Computed values

According to PBE, ordered Al0.5Ga0.5N in Cm has a mean atomic volume of 11.2 Å^3/atom.
According to PBEsol, TiVGe2Si2 in C2 has a mean atomic volume of 14.0 Å^3/atom.
At the PBEsol level, ordered Hf0.5Zr0.5O2 in Pmmn shows a mean atomic volume of 11.0 Å^3/atom.
At the PBEsol level, TiSnO4 in P63mc shows a mean atomic volume of 26.6 Å^3/atom.
In the lab, InTaO4 (P2/c) shows a volume of 11.98 Å³/atom (diffraction). According to r2SCAN+rVV10, wolframite InTaO4 in P2/c has a mean atomic volume of 12.0 Å^3/atom.
As measured, LaOCl (P4/nmm) has a volume of 19.46 Å³/atom (diffraction). At the r2SCAN+D4 level, tetragonal LaOCl in P4/nmm shows a mean atomic volume of 19.5 Å^3/atom.
Experimentally, Ba2TiO4 (P21/c) has a volume of 17.65 Å³/atom (diffraction). At the PET-OMat-S (machine-learned potential) level, Ba2TiO4 in I4/mmm shows a mean atomic volume of 15.8 Å^3/atom.
In experiments on Si3N4 (P63/m), the volume is 10.39 Å³/atom (150 K, diffraction). According to PBEsol, gamma-Si3N4 in Fd-3m has a mean atomic volume of 8.3 Å^3/atom.
According to PBEsol, WIrO4 in Cmmm has a mean atomic volume of 11.0 Å^3/atom.
According to PET-MAD-S 1.6 (machine-learned potential), Pb2SeTe in P4/mmm has a mean atomic volume of 32.5 Å^3/atom.
As measured, Fe3Sn (P63/mmc) has a volume of 13.98 Å³/atom (diffraction). At the PBEsol level, Fe3Sn in Fm-3m shows a mean atomic volume of 12.9 Å^3/atom.
According to LDA, TaNbTiVO8 in Cm has a mean atomic volume of 12.3 Å^3/atom.
Experimentally, BiF5 (I4/m) has a volume of 15.26 Å³/atom (diffraction). At the SevenNet-0+D3(BJ) (machine-learned potential) level, BiF5 in I4/m shows a mean atomic volume of 15.9 Å^3/atom.
At the PBE level, La4AlFe3O12 in Im-3m shows a mean atomic volume of 11.5 Å^3/atom.
At the PBEsol level, Ba2F2BrI in P4mm shows a mean atomic volume of 26.5 Å^3/atom.
At the PBE level, WGeSi in Cmcm shows a mean atomic volume of 14.5 Å^3/atom.
Experiment gives ZrNi (Cmcm) a volume of 16.65 Å³/atom (diffraction). At the MACE-MPA-0 (machine-learned potential) level, CrB-type ZrNi shows a mean atomic volume of 16.8 Å^3/atom.
According to PBEsol, Y4InCu3 in Im-3m has a mean atomic volume of 21.8 Å^3/atom.
At the PET-OMat-S+D3(BJ) (machine-learned potential) level, MgSiN2 in P3m1 shows a mean atomic volume of 10.8 Å^3/atom.
At the PET-MAD-S 1.6 (machine-learned potential) level, In2GaAl2P5 in R3m shows a mean atomic volume of 22.5 Å^3/atom.
According to rev-vdW-DF2, Ga2Al3B3N8 in Pm has a mean atomic volume of 9.0 Å^3/atom.
At the PBEsol level, Ti3Co3Si2Ge in P-6 shows a mean atomic volume of 12.8 Å^3/atom.
According to r²SCAN, rock-salt CaSe in Fm-3m has a mean atomic volume of 26.2 Å^3/atom.
According to PBE+D3(BJ), In4Ga2Se3S3 in Cm has a mean atomic volume of 24.0 Å^3/atom.